With r²SCAN+rVV10, we obtain for InPS4 in I-4 an atomic volume of 24.1 Å3/atom. Experimentally, it has a volume of 23.87 Å³/atom (diffraction).
Calculations on In2VO5 in Pnma with r2SCAN meta-GGA yield an atomic volume of 11.7 Å3/atom. Experiment gives In2VO5 (Pnma) a volume of 11.62 Å³/atom (diffraction).
Calculations on Cs2SbBr6 in Fm-3m with r²SCAN+rVV10, from the optical spectrum yield an ωp,intra of 1.45 eV.
Calculations on CaHfRh4Si4 in P4/mmm with r2SCAN meta-GGA yield a density of 7.83 g/cm3, a formation energy ΔEcp relative to the most competing phases of 25 meV/atom, a crystal binding energy relative to isolated atoms of 5.89 eV atom⁻¹ and an electronic density of states at the Fermi level N(EF) of 0.21 per eV per atom.
With r2SCAN meta-GGA, we obtain for Co2Ir7C in P-3m1 an atomic volume of 12.6 Å3/atom.
With r²SCAN+U, we obtain for Tl3Mn5O14 in R-3m a maximum atomic magnetic moment μ_max of 3.50 Bohr magnetons, a magnetization of 0.79 T and a lowest energy among non-FM spin configurations, referenced to FM of 7 meV per magnetic atom.
Calculations on CsLaO2 in P63/mmc with HSE06 hybrid DFT yield a calculated smallest direct band-gap energy Eg,dir of 4.30 eV, a density of 5.99 g/cm3 and a formation energy ΔEcp relative to the most competing phases of -55 meV/atom.
With r²SCAN+D4, we obtain for HfNI in R-3m an atomic volume of 20.9 Å3/atom.
With r2SCAN meta-GGA, we obtain for monoclinic aluminum niobate in C2/m a static dielectric constant of 12.4. Measurements on AlNbO4 (C2/m) find a static permittivity of 12 (ceramic, at microwave frequency).
Calculations on hexagonal GST124 with r²SCAN+D4 yield an atomic volume of 31.2 Å3/atom.
Calculations on LaRuN2 in P4/mmm with isotropic Eliashberg theory in PBEsol yield an isotropic Migdal–Eliashberg critical temperature of 2.2 K.
With r2SCAN meta-GGA, we obtain for ordered Na0.5Li0.5N3 in P-4 a formation energy of -0.10 eV atom⁻¹.
With r2SCAN meta-GGA, we obtain for CuAlSi2As4 in I-4 a highest hole effective mass in any crystal direction of 0.43 m0, a splitting between the top two valence bands at the VBM of 0.07 eV, a minimum energy separation to the next conduction band for states near the CBM of 0.04 eV, a smallest separation ΔE_min to the next band for near-edge hole states of 0.02 eV and a heavier-carrier mean m* of 0.41 m0.
With DFT (PBEsol), we obtain for Zr5MoSb2 in I4/mcm a degree of current spin polarization (negative when minority-spin dominated) of 0.0 % and a ratio of the highest to the intermediate plasma energy ħω_p of 1.6.
With r2SCAN meta-GGA, we obtain for CaTl3 in Pm-3m a solar absorptance αs (flat surface) of 14 %, a localized surface plasmon resonance quality factor −ε1/ε2 at 532 nm of 2.82, a R at 532 nm of 85 %, a luminous transmittance in daylight (10 nm film) of 35 % and a reflectance difference between polarizations at 532 nm of 0 points.
With r²SCAN+rVV10, we obtain for Cu3NbSe4 (copper niobium selenide) in I-42m a static dielectric constant of 18.5.